monoclinic Sr3CaHf4O12 (Pm, No. 6) was studied in r2SCAN, where its V/N equals 13.4 A^3/atom.
orthorhombic La2ZrO5 (Pnma, No. 62) was studied in r2SCAN, where its V/N equals 15.7 A^3/atom.
Mo2C (P-3m1) was studied in r2SCAN, where its V/N equals 12.5 A^3/atom.
monoclinic CrPSe4 (C2/m, No. 12) was studied in r²SCAN+rVV10, where its V/N equals 23.5 A^3/atom.
Sr2NCl (R-3m) was studied in r2SCAN, where its V/N equals 23.0 A^3/atom. Experimentally, it has a volume of 22.81 Å³/atom (diffraction).
trigonal Cu2GaCrO4 (P-3m1, No. 164) was studied in r²SCAN+U, where its V/N equals 10.9 A^3/atom.
Within r2SCAN, BaZnSi3O8 (P-1) is found to have a V/N of 14.6 A^3/atom.
W3Se2S4 (P3m1) was studied in r²SCAN+rVV10, where its V/N equals 19.5 A^3/atom.
Within r²SCAN+rVV10, orthorhombic gallium(III) selenide is found to have a V/N of 24.6 A^3/atom. In experiments on Ga2Se3 (Cc), the volume is 24.56 Å³/atom (diffraction).
Within r2SCAN, orthorhombic YbPdAl2 (Cmcm, No. 63) is found to have a V/N of 19.0 A^3/atom.
Within r²SCAN+U, rhombohedral Zn2Fe3CrO8 (R-3m, No. 166) is found to have a V/N of 10.7 A^3/atom.
Within r²SCAN+rVV10, tetragonal SrAl2Te4 (P4/nbm, No. 125) is found to have a V/N of 33.0 A^3/atom.
SrCaO2 (R-3m) was studied in r2SCAN, where its V/N equals 15.4 A^3/atom.
Within r²SCAN+rVV10, tetragonal magnesium indium telluride (I-4, No. 82) is found to have a V/N of 35.2 A^3/atom.
Within r2SCAN, rhombohedral lithium hexafluorophosphate (R-3, No. 148) is found to have a V/N of 10.7 A^3/atom.
Sc2Zr3Fe2 (C2/m) was studied in r2SCAN, where its V/N equals 19.9 A^3/atom.
Ba4Zn3F14 (P-62m) was studied in r2SCAN, where its V/N equals 15.4 A^3/atom.
Within r2SCAN, monoclinic BCBF (Cm, No. 8) is found to have a V/N of 14.7 A^3/atom.
orthorhombic Ba4MnRuO8 (Cmmm, No. 65) was studied in r²SCAN+U, where its V/N equals 15.4 A^3/atom.
Within r²SCAN+U, Na2Mn3Cl8 (R-3m) is found to have a V/N of 24.2 A^3/atom. As measured, it has a volume of 24.19 Å³/atom (diffraction).
Ca3Pd4Ge4 (Immm) was studied in r2SCAN, where its V/N equals 20.4 A^3/atom.
Within r²SCAN+rVV10, rhombohedral HgAsP (R3m, No. 160) is found to have a V/N of 24.8 A^3/atom.
trigonal Ba3SnSb2O9 (P-3m1, No. 164) was studied in r2SCAN, where its V/N equals 14.9 A^3/atom.
Within r2SCAN, cubic Y2Pd2O7 (Fd-3m, No. 227) is found to have a V/N of 11.8 A^3/atom.
Within r²SCAN+rVV10, orthorhombic HgCd2S3 (Cmc21, No. 36) is found to have a V/N of 25.2 A^3/atom.
rhombohedral AgBiIn4S8 (R3m, No. 160) was studied in r2SCAN, where its V/N equals 24.0 A^3/atom.
Within r2SCAN, K2Zn3O4 (C2/c) is found to have a V/N of 14.5 A^3/atom.
Within r2SCAN, TlBa2SbO6 (Fm-3m) is found to have a V/N of 14.9 A^3/atom.
Within r2SCAN, cubic NiInCr4S8 (F-43m, No. 216) is found to have a V/N of 18.1 A^3/atom.
BaGd2Sc2O7 (P42/mnm) was studied in r2SCAN, where its V/N equals 13.9 A^3/atom.
Within r2SCAN, rhombohedral Rb2BaCr2O8 (R-3m, No. 166) is found to have a V/N of 16.6 A^3/atom.
Within r²SCAN+rVV10, orthorhombic ZrGeTe4 (Cmc21, No. 36) is found to have a V/N of 29.9 A^3/atom. As measured, it has a volume of 29.04 Å³/atom (150 K, diffraction).